Simulation summary

When Al2CO (R-3m) (at 12 GPa) is calculated with r2SCAN (remark: doubtful), the c-axis κ_lat at room temperature is 24.84 W/mK.

We ran rVV10 on Bi₂Se₂IBr (#6) and found that its electron band mass is 0.21 m₀.

When SnCu₅ (#10) is calculated with MACE-MPA-0 (machine-learned potential), the volume per atom is 13.6 Å³/atom.

When Zn₅S₄Se (#160) is calculated with Stillinger-Weber (force field), the elastic stiffness constant C44 is 25.43 GPa, the VRH Poisson's ratio is 0.353, the longitudinal wave velocity of the polycrystalline aggregate is 5.238 km/s, the transverse acoustic velocity vT in polycrystalline form is 2.499 km/s and the θD from the mean sound velocity is 306.1 K.

When SbSeI (#12) is calculated with r2SCAN+D3(BJ), the volume per atom is 32.8 Å³/atom. Measurements on SbSeI (Pnma) find a volume of 31.15 Å³/atom (diffraction).

When Nb₄Hf₂CN₅ (#156) is calculated with HISS+SOC, the DOS near EF (about ±0.4 eV) is 0.316 states/eV per atom.

We ran HSE12s on AlTi₂N (#194) and found that its volume per atom is 12.8 Å³/atom.

We ran r2SCAN on Al₂AsSb (#160) (-0.5% strain applied along the [112̄0] axis) and found that its lattice parameter along the a axis is 4.192 angstrom, its length of lattice vector c is 20.61 angstrom, its density ρ is 3.994 g/cc, its mean distance to the closest neighbouring atom is 2.517 angstrom, its minimum first-shell distance around As is 2.464 angstrom and its longest center-to-vertex distance in the As coordination polyhedron is 2.532 angstrom.